First-principles data

## rock salt europium telluride
LDA results
remark: without LO-TO splitting
highest Γ-point phonon frequency: 131 cm-1
experiment: EuTe (Fm-3m): highest zone-centre phonon = 109.5 cm⁻¹ (film, 5 K, far-infrared transmission)

## vaesite (nickel disulfide)
LAK results
stiffness matrix element C33: 152 GPa
stiffness matrix element C44: 58.6 GPa
stiffness matrix element C66: 58.6 GPa

## B33 HfPt (Cmcm)
r2SCAN-L results
heat of formation: -1.1 eV atom⁻¹
experiment: formation enthalpy = -226 kJ/mol (experimental value quoted from Gachon et al.)

## orthorhombic GdScS3 (Pnma)
rev-vdW-DF2 results
remark: in its own antiferromagnetic order
magnetization M: 0.0 μB/atom